First-principles data

| Compound | Space group | Case | experiment | Functional | Remark | Result |
|---|---|---|---|---|---|---|
| ScAgGa | P6̄m2 | +1.5% strain along [11̄00], no Poisson relaxation | - | HSE06 | - | density of states within about 0.2 eV of the Fermi level 0.500 states/eV per atom; mean Fermi velocity 5.548 10⁵ m/s; energy relative to the unstrained cell 2.408 meV/atom; uniaxial stress, positive in tension 2.629 GPa |
| ScYS₃ | R3c | - | - | PBEsol | - | mean electron mass 1.04 electron masses |
| La3FeSb | P4mm | - | - | PBEsol | - | theoretical band gap 0.00 eV |
| Ti3S2Te4 | P3m1 | at 6 GPa | - | r2SCAN+rVV10 | - | volume 21.8 Å³ per atom |
| Nb₂VAu₉ | P3̄m1 | - | - | rVV10 | doubtful: a missing or small moment may come from starting with too little spin, or none | density of states within about 0.4 eV of the Fermi level 1.512 states/eV per atom; spin polarisation near the Fermi level 10.23 %; largest spin moment on one atom 2.567 μB |
| SrPbCl₄ | R3̄m | superlattice, 2/2 stacking | - | LDA | - | volume 26.7 Å³ per atom |
| La₆Zr₃O₂ | I4/mmm | - | - | r2SCAN | - | energy of formation -0.61 eV per atom |
| TeSe₂ | C2/m | +2% strain along [001], no Poisson relaxation | - | optB88-vdW | - | energy relative to the unstrained cell 2.608 meV/atom; uniaxial stress, positive in tension 1.442 GPa |
| Sr₂IrGe | R3m | in the Sr₂NiGe lattice | - | LDA | - | theoretical band gap 0.00 eV |
| ferroelectric orthorhombic ZrO₂ | - | under biaxial strain of +0.5% in the (010) plane | unstrained ZrO2 (Pca21): volume = 11.28 Å³/atom (diffraction) | PET-OMat-S (machine-learned potential) | - | volume 11.7 Å³ per atom |
| ordered Si₀.₅Ge₀.₂₅Sn₀.₂₅ | P3m1 | 1.5 GPa | - | LDA (VWN) | - | density of states within about 0.2 eV of the Fermi level 0.141 states/eV per atom |
| CaTiN₂ | Pmmn | - | - | mBJ | - | theoretical smallest direct gap 1.510 eV |